Calculated properties

BaTiO3 (Amm2), +1% uniaxial strain along [010]
functional: GGA-PBEsol
atomic volume: 13 Å³/atom
experimental value: unstrained BaTiO3 (Amm2): volume 12.85 Å³/atom (diffraction)

Co6PtNi (P-6m2)
functional: GGA-PBEsol
atomic volume: 11 Å³/atom